{"compound": "Ba2Cu3O5 (barium copper oxide)", "space_group": "Cmmm", "system": "(100) surface plane, film thickness 4.0 Å", "method": "HSE06 hybrid DFT", "calculated energy band gap [eV]": 0.00}
{"compound": "YNiZn3 intermetallic", "space_group": "P21/m", "system": "(100) surface plane, film thickness 12.1 Å", "method": "HSE06 hybrid DFT", "calculated energy band gap [eV]": 0.00}
{"compound": "ScSbSe2Te", "space_group": "Cm", "system": "sheet, 2L", "method": "HSE06+D3", "calculated energy band gap [eV]": 0.58}
{"compound": "TiTaSnTe6 (titanium tantalum tin telluride)", "space_group": "P1", "method": "HSE06 hybrid DFT", "calculated energy band gap [eV]": 0.00}
{"compound": "YScRuAg", "space_group": "P4mm", "system": "(110) surface, 4.7 Å film", "method": "HSE12s+SOC", "calculated energy band gap [eV]": 0.00}
{"compound": "ordered GeS0.5Se0.5", "space_group": "P21/c", "system": "sheet, 1 monolayer", "method": "GW (G0W0 from r2SCAN)", "calculated energy band gap [eV]": 2.36, "experiment": "bulk GeS0.5Se0.5 (alloy, Pnma): band gap 1.38 eV (polarised absorption and photoreflectance)"}
{"compound": "ordered Mg0.2Cd0.6Hg0.2Se0.2Te0.8", "space_group": "Cm", "method": "LAK", "calculated energy band gap [eV]": 1.05}
{"compound": "Pt7ZnSi2 (platinum zinc silicide)", "space_group": "I4/mmm", "system": "(100) surface plane, film thickness 7.9 Å", "method": "DFT-LDA", "calculated energy band gap [eV]": 0.00}
{"compound": "SnGe7C2", "space_group": "I-4m2", "system": "(100) surface, 5.6 Å film", "method": "HISS", "calculated energy band gap [eV]": 0.00}
{"compound": "MgYCu", "space_group": "P-62m", "method": "HSEsol", "calculated energy band gap [eV]": 0.00}
{"compound": "CaCu2In intermetallic", "space_group": "Pmma", "system": "(001) surface plane, film thickness 21.5 Å", "method": "r2SCAN meta-GGA", "calculated energy band gap [eV]": 0.00}
{"compound": "PbCd2SeTe2", "space_group": "Cm", "system": "(010) surface, 4.5 Å film", "method": "HSE06 hybrid DFT", "calculated energy band gap [eV]": 2.57}
{"compound": "Fe2Co2PtNi", "space_group": "P-3m1", "system": "(10-10) surface, 10.5 Å film", "method": "HSEsol", "calculated energy band gap [eV]": 0.00}
{"compound": "scheelite scandium orthovanadate", "system": "(001) surface plane, film thickness 7.9 Å", "method": "HISS", "calculated energy band gap [eV]": 4.76, "experiment": "bulk ScVO4 (I41/amd): optical gap 3.49 eV (77 K, lowest band of the luminescence excitation spectrum)"}
{"compound": "CaMgSb", "space_group": "I4/mmm", "system": "(100) surface, 8.8 Å film", "method": "HISS", "remark": "doubtful: the gap is so narrow that the bands may be crossed or inverted", "calculated energy band gap [eV]": 0.10}
{"compound": "BaS", "space_group": "P63/mmc", "method": "HSE06 hybrid DFT", "calculated energy band gap [eV]": 2.85, "experiment": "BaS (Fm-3m): band gap 4.0 eV"}
{"compound": "Mg8Hf3ZrPb4", "space_group": "I4/mmm", "method": "HISS", "calculated energy band gap [eV]": 0.00}
{"compound": "CaMgMo2O8 (calcium magnesium molybdenum oxide)", "space_group": "P2", "method": "HSE06 hybrid DFT", "calculated energy band gap [eV]": 4.11}
{"compound": "TaRh2Zn", "space_group": "I4/mmm", "system": "(100) surface, 6.1 Å film", "method": "r2SCAN meta-GGA", "calculated energy band gap [eV]": 0.00}
{"compound": "ordered PdGe0.5Si0.5", "space_group": "P4mm", "system": "(110) surface plane, film thickness 14.5 Å", "method": "GGA-PBEsol", "calculated energy band gap [eV]": 0.00}
{"compound": "Ti2CuH2 (titanium copper hydride)", "space_group": "I4/mmm", "system": "(100) surface plane, film thickness 4.7 Å", "method": "HSEsol", "calculated energy band gap [eV]": 0.00}
{"compound": "Sn4GeTe5", "space_group": "I4", "system": "(100) surface, 4.9 Å film", "method": "HSE06 hybrid DFT", "calculated energy band gap [eV]": 0.86}
{"compound": "hafnium(IV) telluride (HfTe2)", "space_group": "R-3m", "system": "sheet, 1 monolayer", "method": "r2SCAN+D3(BJ)", "calculated energy band gap [eV]": 0.00}
{"compound": "MgZrSb", "space_group": "P4/nmm", "system": "(100) surface, 10.8 Å film", "method": "HSE06 hybrid DFT", "calculated energy band gap [eV]": 0.00}
{"compound": "Janus SnSSe", "space_group": "P3m1", "method": "HSE06@PBE", "calculated energy band gap [eV]": 1.58, "experiment": "SnSSe (alloy, P-3m1): band gap 1.59 eV (nanostructure, diffuse reflectance)"}
{"compound": "Ti3W2Zn intermetallic", "space_group": "P4/mmm", "system": "(110) surface plane, film thickness 4.5 Å", "method": "WC", "calculated energy band gap [eV]": 0.00}
{"compound": "Pt8Sn intermetallic", "space_group": "I4/mmm", "system": "(001) surface plane, film thickness 7.9 Å", "method": "HSE06 hybrid DFT", "calculated energy band gap [eV]": 0.00}
{"compound": "ScAgCuIn intermetallic", "space_group": "F-43m", "system": "(110) surface plane, film thickness 13.8 Å", "method": "HSE06 hybrid DFT", "calculated energy band gap [eV]": 0.00}
{"compound": "ordered Mg0.8Zn0.2S0.2Te0.2Se0.6", "space_group": "P1", "method": "SCAN0", "calculated energy band gap [eV]": 4.21}
{"compound": "Cs2SiH2F4", "space_group": "C2/m", "system": "(010) surface plane, film thickness 5.9 Å", "method": "HSE06 hybrid DFT", "calculated energy band gap [eV]": 5.14}
{"compound": "CaAuInGa intermetallic", "space_group": "C2/m", "system": "(100) surface plane, film thickness 5.2 Å", "method": "HSE06 hybrid DFT", "calculated energy band gap [eV]": 0.00}
{"compound": "Y3CBi", "space_group": "P4/mbm", "system": "(100) surface, 10.3 Å film", "method": "v2-sregTM", "calculated energy band gap [eV]": 0.00}